DFT results

DFT (PBEsol) predicts that In4Al3Sb7 (R3m) has an atomic volume of 32.2 Å3/atom.
DFT-LDA predicts that Ca2SnSe2S (Imm2) has an atomic volume of 24.4 Å3/atom.
Experiment gives unstrained Zr3N4 (I-43d) a volume of 10.94 Å³/atom (diffraction). HSE06 hybrid DFT gives c-Zr3N4 (I-43d) ((001) plane strained biaxially by +1%) an atomic volume of 11.1 Å3/atom.
r2SCAN+D3(BJ)-ATM predicts that InGaAl2Sb2As2 (Cm) has an atomic volume of 27.0 Å3/atom.
GFN1-xTB (tight binding) gives InAl3P2As2 (P-4m2) an atomic volume of 22.9 Å3/atom.
BLYP gives Ta2AsP (Imm2) an atomic volume of 17.6 Å3/atom.
r2SCAN meta-GGA gives GeSi2C2Sn (I-4m2) an atomic volume of 15.4 Å3/atom.
TPSS gives RuPdInGa (Pmmm) an atomic volume of 15.5 Å3/atom.